Simulation summary

r²SCAN+D3(BJ) run on ordered WTaS2.5Te1.5 (P3m1) finished: volume = 21.3 Å³ per atom
PBEsol+SOC run on CuFe2Ca2 (Immm) (remark: not the ground state) finished: density of states within about 0.2 eV of the Fermi level = 1.121 states/eV per atom, largest spin moment on one atom = 2.281 μB, largest orbital moment on one atom, in size = 0.059 μB
DFT-HSE06 run on Cu3Te6BrCl2 (P1) finished: volume = 27.1 Å³ per atom
DFT-HSE06 run on Hf3GeO8 (I-42m) finished: formation energy = -3.14 eV per atom
v2-sregTM run on ordered LaMg2.5Zn1.5 (C2), lattice parameters set to La2Zn3Ag5 values finished: density of states within about 0.2 eV of the Fermi level = 0.669 states/eV per atom
DFT-PBEsol run on SnCuAgY (F-43m), lattice parameters set to YAgCuPb values finished: reflectance at 589 nm = 62.79 %, refractive index at 589 nm = 2.760, extinction coefficient at 589 nm = 3.941, refractive index at 193 nm = 0.997, extinction coefficient at 193 nm = 1.967
DFT-r2SCAN run on BaMnSb2 (P4/nmm), on the lattice of SrMnSb2 finished: mean distance to the nearest neighbour = 3.009 Å, mean distance from the Ba site to its 12 nearest neighbours = 3.604 Å
HSEsol run on Al5Co4Ir (P4/mmm) finished: density of states within about 0.2 eV of the Fermi level = 0.216 states/eV per atom
BEEF-vdW run on SnCr2FeO6 (R3) finished: net magnetic moment = 0.20 μB per atom
DFT-PBEsol run on CoIr2Zr4 (R-3m), under biaxial strain of +2% in the (0001) plane finished: calculated band gap = 0.00 eV
GW (G0W0@r²SCAN) run on LaVO4 (I41/a) finished: calculated band gap = 5.06 eV [measured: LaVO4 (monoclinic monazite, P21/c): band gap 3.5 eV (powder)]
PET-MAD-S 1.6 (machine-learned potential) run on ordered Ta0.125Nb0.875 (Immm) (remark: without LO-TO splitting) finished: highest zone-center phonon frequency = 188 cm⁻¹